Calculated properties

[PBE] ZrSi3O8 (space group P2/m): average volume per atom = 9.2 Å3/atom
[PBEsol] CsCl-type caesium bromide (space group Pm-3m) (remark: doubtful): directionally averaged hole effective mass (harmonic mean) = 1.029 m₀
[PET-MAD-S 1.6 (machine-learned potential)] AlB2-type yttrium diboride (space group P6/mmm), -1% strain applied along the [11-20] axis: strain energy E_s = 1.206 meV per atom, uniaxial stress (tension positive) = -3.151 GPa
[GFN1-xTB (tight binding)] Ga4P2AsSb (space group Cm): G_VRH = 31.21 GPa, E_Hill = 80.23 GPa, VRH Poisson's ratio = 0.285, Vickers hardness (empirical model) = 4.713 GPa, longitudinal sound velocity v_l (polycrystalline) = 4.756 km/s, polycrystalline transverse sound velocity = 2.608 km/s
[PBEsol] WGe2 (space group I4/mmm), +0.75% uniaxial strain along [001]: lattice parameter a = 3.301 Å, c-axis length = 8.256 Å, mass per unit volume = 12.15 g cm⁻³, average nearest-neighbour interatomic distance = 2.687 Å, shortest W–X distance (X in the first shell) = 2.693 Å, longest W–neighbour distance in the first coordination sphere = 2.786 Å [lab value: WGe2 (β, MoSi2 type, I4/mmm): a = 3.32, c = 8.192 Å (synthesised at high pressure); unstrained WGe2 (MoSi2 type, I4/mmm): density = 12.1 g/cm³ (X-ray density, Ge-rich limit of homogeneity range, X-ray powder diffraction)]
[CHGNet 0.3.0+D3(BJ) (machine-learned potential)] tetragonal rutile stannic oxide: average volume per atom = 12.4 Å3/atom [lab value: volume = 11.91 Å³/atom (diffraction)]
[LAK] WMo (space group Cmmm), -3.6% (001) biaxial strain: theoretical band gap = 0.00 eV
[PW91] AlRu (space group Pm-3m), using the HfRu cell parameters: elastic stiffness c44 = 46.94 GPa, VRH Poisson's ratio = 0.193, longitudinal sound velocity v_l (polycrystalline) = 4.340 km/s, polycrystalline transverse sound velocity = 2.678 km/s, Debye temperature Θ_D from the average sound velocity = 341.5 K
[PBE] rhombohedral BiFeO3 (space group R3c): theoretical band gap = 1.06 eV
[PBE] Ga2BAs3 (space group Imm2), -1% (010) biaxial strain: theoretical lowest direct band-gap energy E_dir = 0.631 eV
[PBE] As2Se3 (arsenic(III) selenide), isolated sheet, using the As2S3 cell parameters: directionally averaged hole effective mass (harmonic mean) = 0.413 m₀
[GFN1-xTB (tight binding)] GaAs (gallium(III) arsenide) (space group P6_3/mmc) (remark: doubtful: it relaxed to a cell whose proportions differ from the given one's by over 8%; without LO-TO splitting): highest phonon wavenumber at q = 0 (without LO–TO splitting) = 284 cm^-1 [lab value: GaAs (F-43m): highest zone-centre phonon = 269 cm⁻¹ (far-infrared ellipsometry)]
[PBEsol] fluorite hafnium dioxide: CBM effective mass = 0.78 m₀
[LDA] Ni3Pd (space group Fm-3m): magnetic moment per atom = 0.47 μ_B/atom [lab value: Ni0.75Pd0.25 (alloy, Fm-3m): saturation moment per atom = 0.59 μB]
[PET-OMAD-S (machine-learned potential)] Sn2GeSi7 (space group R3m), +3% biaxial strain in the (0001) plane, other dimensions held: strain energy E_s = 20.59 meV per atom, average in-plane stress (σ_xx + σ_yy)/2 (tensile > 0) = 4.481 GPa
[SevenNet-l3i5 (machine-learned potential)] Mg4Zn3O7 (space group Cm), -3% uniaxial strain along [001]: average volume per atom = 9.7 Å3/atom